Calculated properties

orthorhombic K₂Ag₈Te₃Se₃ [Pmm2], La_K (19-fold site), 1 in 4 / WC (remark: doubtful: it includes the strain energy of another functional's geometry) / energy of substitution: -2.05 eV
SnPbSe2 [P4/mmm] / PET-MAD-S 1.6 (machine-learned potential) / K0: 48 GPa
monoclinic Mg₂Cd₂SeTe₃ [C2], Bi_Cd, 1 in 8 / DFT-r2SCAN / net magnetic moment of the simulation cell (spin only): 1 μB / highest spin magnetic moment among all atomic sites: 0.301 μB
RuCuAl2 [P4/mmm] / DFT-PBEsol / electronic density of states near the Fermi level (within about 0.2 eV): 0.303 states/eV per atom / average Fermi velocity: 6.527 10⁵ m/s
monoclinic Ga₂Al₂SiO₈ [Cm], N_O (next to 2 Al and 1 Si), 12.5% N / mBJ (remark: doubtful) / calculated max. energy gap near EF: 3.353 eV
tetragonal SnO₂ (stannic oxide) [I4/m] / DFT-PBEsol / calculated lowest direct bandgap: 2.155 eV; vs lab value: SnO2 (P42/mnm): band gap = 3.6 eV (300 K, optical)
trigonal VTaNbC₃ [P3m1], neutral Ta_Nb, 24-atom cell, from the pure elements / DFT (LDA) (remark: doubtful: it includes the strain energy of another functional's geometry) / formation energy: -0.31 eV
tetragonal LiCoAs [P4/nmm], neutral As_Co, 24-atom cell, from the pure elements / SevenNet-l3i5 (machine-learned potential) / formation energy: 1.37 eV